First-principles data

DFT (PBEsol) predicts that Ru₃Pt (Immm) has a density of 14.46 g/cm³, a mean distance to the nearest neighbour of 2.557 Å, a lattice constant a of 2.670 Å, a lattice constant b of 4.531 Å, a lattice constant c of 9.458 Å and a mean distance from the Pt site to its 14 nearest neighbours of 2.855 Å. DFT (PBEsol) predicts that Ga₂AlSb₃ (P6₃mc) has a density of 5.106 g/cm³, a mean distance to the nearest neighbour of 2.652 Å, a lattice constant a of 4.322 Å, a lattice constant c of 21.38 Å and a mean distance from the Sb site to its 4 nearest neighbours of 2.655 Å. DFT (PBEsol) gives TaN (P6₃mc) a density of 12.64 g/cm³, a mean distance to the nearest neighbour of 1.968 Å, a lattice constant a of 3.124 Å, a lattice constant c of 6.060 Å and a shortest distance from Ta to another atom of 1.968 Å. In experiments on TaN (hexagonal), the density is 14.36 g/cm³ (X-ray density). DFT (PBE) predicts that CuPdNiGa (F4̄3m) has a density of 9.491 g/cm³, a mean distance to the nearest neighbour of 2.569 Å, a lattice constant a of 5.933 Å and a mean distance from the Pd site to its 8 nearest neighbours of 2.569 Å. DFT (PBE) predicts that In2GaAlP4 (P3m1) (P3m1 order with 10% unlike pairs) has a density of 3.966 g/cm³, a mean distance to the nearest neighbour of 2.447 Å, a lattice constant a of 4.041 Å and a lattice constant c of 26.66 Å. rev-vdW-DF2 predicts that SnCd₃Se₃Te (P4mm) has a density of 6.688 g/cm³, a mean distance to the nearest neighbour of 2.842 Å, a lattice constant a of 4.162 Å, a lattice constant c of 11.76 Å and a mean distance from the Cd site to its 3 nearest neighbours of 2.899 Å. DFT (PBE) predicts that CdZnTeSe (I2₁2₁2₁) has a density of 5.438 g/cm³, a mean distance to the nearest neighbour of 2.599 Å, a lattice constant a of 6.141 Å, a lattice constant b of 6.152 Å, a lattice constant c of 12.43 Å and a mean distance from the Te site to its 4 nearest neighbours of 2.752 Å. DFT (PBEsol) gives Ga₂GeSiO₇ (Cm) a density of 4.895 g/cm³, a mean distance to the nearest neighbour of 1.733 Å, a lattice constant a of 6.163 Å, a lattice constant b of 8.246 Å, a lattice constant c of 4.842 Å and a β of the conventional cell of 103.9 °. PBE+D3(BJ) predicts that VS₂ (P3̄m1) has a density of 3.990 g/cm³, a mean distance to the nearest neighbour of 2.332 Å, a lattice constant a of 3.140 Å, a lattice constant c of 5.608 Å and a shortest distance from V to another atom of 2.332 Å. Experiment gives it a = 3.231, c = 5.709 Å (powder, 5 K, synchrotron X-ray diffraction). DFT (PBE) gives BaNi₂PAs (P4mm) (collinear AFM, moments changing sign from one (100) plane to the next) a density of 6.179 g/cm³ and a mean distance to the nearest neighbour of 2.518 Å. DFT (PBEsol) gives Cd2Zn3S4Se (R3m) a density of 4.738 g/cm³, a mean distance to the nearest neighbour of 2.368 Å, a lattice constant a of 3.949 Å, a lattice constant c of 48.91 Å and a mean distance from the Cd site to its 4 nearest neighbours of 2.506 Å. DFT (PBEsol) gives Zn₄Se₃O (Cm) a density of 5.495 g/cm³, a mean distance to the nearest neighbour of 2.211 Å, a lattice constant a of 13.97 Å, a lattice constant b of 3.834 Å, a lattice constant c of 6.540 Å and a β of the conventional cell of 117.5 °. DFT (PBEsol) gives zinc-blende GaN (F-43m) (+2% biaxial strain in the (001) plane) a density of 6.008 g/cm³, a mean distance to the nearest neighbour of 1.960 Å, a shortest distance from Ga to its first shell of neighbours of 1.960 Å, a longest distance from Ga to its first shell of neighbours of 1.960 Å and a strain normal to the (001) plane of -2.237 %. Experiment gives unstrained GaN (zincblende, F-43m) a density of 6.095 g/cm³. DFT (r2SCAN) gives SnPb4CGe4 (R3m) a density of 7.239 g/cm³, a mean distance to the nearest neighbour of 2.585 Å, a lattice constant a of 4.312 Å, a lattice constant c of 53.41 Å and a mean distance from the Pb site to its first shell of neighbours of 2.644 Å. DFT (PBEsol) predicts that In₇N₂P₃As₂ (Imm2) has a density of 5.576 g/cm³, a mean distance to the nearest neighbour of 2.420 Å, a lattice constant a of 4.029 Å, a lattice constant b of 4.032 Å, a lattice constant c of 39.40 Å and a mean distance from the In site to its first shell of neighbours of 2.434 Å. DFT (PBE) predicts that In₃AlSbAs₃ (Pmm2) has a density of 5.023 g/cm³, a mean distance to the nearest neighbour of 2.608 Å, a lattice constant a of 4.390 Å, a lattice constant b of 8.728 Å, a lattice constant c of 6.194 Å and a mean distance from the As site to its 4 nearest neighbours of 2.657 Å. DFT (PBEsol) gives CuMg (Pm-3m) a density of 4.874 g/cm³, a mean distance to the nearest neighbour of 2.689 Å, a lattice constant a of 3.105 Å and a mean distance from the Mg site to its 8 nearest neighbours of 2.689 Å. DFT (PBEsol) predicts that Ti₃PtSi₄ (Pm) has a density of 6.468 g/cm³, a mean distance to the nearest neighbour of 2.463 Å, a lattice constant a of 4.923 Å, a lattice constant b of 3.716 Å, a lattice constant c of 6.331 Å and a β of the conventional cell of 91.64 °. DFT (r2SCAN) gives NaBiO₃ (R3c) (R3c starting geometry) a density of 7.064 g/cm³, a mean distance to the nearest neighbour of 2.129 Å, a lattice constant a of 5.673 Å and a shortest distance from Bi to another atom of 2.088 Å. As measured, NaBiO3 (R-3) has a density of 6.5 g/cm³ (given as relative density). DFT (PBEsol) gives SrSnO₃ (P6₃/mmc) a density of 5.645 g/cm³, a mean distance to the nearest neighbour of 2.234 Å, a lattice constant a of 5.644 Å, a lattice constant c of 5.424 Å and a mean distance from the O site to its 2 nearest neighbours of 2.087 Å. As measured, SrSnO3 (perovskite, Pnma) has a density of 6.434 g/cm³ (from unit-cell volume). DFT (PBE) gives Na₂SnCl₆ (P4/mnc) a density of 2.388 g/cm³, a mean distance to the nearest neighbour of 2.549 Å, a lattice constant a of 7.723 Å, a lattice constant c of 8.799 Å and a mean distance from the Na site to its 8 nearest neighbours of 3.351 Å. DFT (PBE) gives TlScTe₂ (R3̄m) a density of 6.511 g/cm³, a mean distance to the nearest neighbour of 3.089 Å, a lattice constant a of 4.272 Å, a lattice constant c of 24.43 Å and a mean distance from the Sc site to its 6 nearest neighbours of 2.966 Å. Experiment gives it a = 4.213, c = 24.099 Å (powder). DFT (PBEsol) predicts that NbZrTi₂Si₄ (Pmmm) has a density of 5.309 g/cm³, a mean distance to the nearest neighbour of 2.593 Å, a lattice constant a of 3.629 Å, a lattice constant b of 4.460 Å, a lattice constant c of 7.580 Å and a mean distance from the Nb site to its 12 nearest neighbours of 2.848 Å. DFT (LDA) gives WN (P6₃mc) a density of 16.63 g/cm³, a mean distance to the nearest neighbour of 2.146 Å, a lattice constant a of 5.650 Å, a lattice constant c of 5.714 Å and a mean distance from the W site to its 6 nearest neighbours of 2.170 Å. When WN (hexagonal, P-6m2) is measured, the density is 15940 kg/m³.